First-principles data

Crystal  Space group  System  experiment  Theory  Remark  Result
InGaSiO₄  C2/m  -  -  MACE-MPA-0 (machine-learned potential)  -  V/N 15 Å³ per atom
Cu₂MnPtS₄  I4̄2m  -  -  GGA-PBE  doubtful  E_f -0.2 eV atom⁻¹
CoPt₂Ni₃  Cm  -  -  GGA-PBEsol  -  shortest center-to-vertex distance in the Pt coordination polyhedron 2.515 Å; maximum first-shell bond length around platinum 2.702 Å
ordered Si₂.₅Ge₀.₅N₄  Cc  -2.4% uniaxial strain along [100]  -  r²SCAN  -  direction-averaged hole mass m_h (harmonic mean) 1.476 m_0; ΔE vs. the undeformed cell 6.736 meV/atom; applied uniaxial stress (σ > 0 for tension) -8.141 GPa
ordered W₀.₅Mo₀.₅N  P3̄m1  +3% shear strain between [0001] and [1-100]  -  MACE-MPA-0 (machine-learned potential)  -  ΔE vs. the undeformed cell 5.962 meV/atom; shear stress 6.396 GPa
molybdenum disulfide (MoS₂)  -  atomically thin sheet, +3% uniaxial strain along a shortest lattice vector  -  PET-OMAD-S (machine-learned potential)  without LO-TO splitting  ω_max(Γ) 457 1/cm
Sn₂ZrTiO₆  R3m  -  -  MACE-MPA-0 (machine-learned potential)  -  bulk modulus K 97 GPa
dititanium carbide (Ti₂C)  R3̄m  -  -  GGA-PBEsol  -  density of states N(E) averaged over approximately E_F ± 0.2 eV 0.606 states/eV per atom; average Fermi velocity 2.959 10⁵ m/s
Ruddlesden-Popper Sr2SnO4  I4/mmm  -2% biaxial strain in the (100) plane  -  rigid-ion Morse (force field)  -  V/N 15 Å³ per atom
MoCrSi₂S₂  P2/m  -  -  GGA-PBEsol  not the ground state  density 4.576 g/cm3; ⟨d_NN⟩ 2.303 Å; lattice parameter a 5.912 Å; b lattice parameter 2.777 Å; cell length c 5.964 Å; angle between the a and c axes of the conventional cell 96.16 deg
K₃V₂F₉  P6̄2c  -  -  r²SCAN  -  calculated band gap on the k-point mesh, which may exceed the true gap (0 if below 0.1 eV) 0.00 eV
lithium iodide (LiI)  Fm3̄m  -  optical gap 5.94 eV (lowest exciton peak)  PBE0@PBE  -  calculated minimum vertical band gap 6.179 eV
MoGe  P2₁3  -  -  PET-OMat-S (machine-learned potential)  without LO-TO splitting  ω_max(Γ) 297 1/cm
La₂FeHfS₆  Fm3̄m  -  -  DFT-LDA  -  E_f -1.6 eV atom⁻¹
Au₂Sn  P6₃/mmc  -  -  r²SCAN  doubtful: it includes the strain energy of another functional's geometry  E_f 0.0 eV atom⁻¹
Ga₇AlP₃As₅  Pm  -1% biaxial strain in the (001) plane  -  PET-OMAD-S (machine-learned potential)  -  V/N 21 Å³ per atom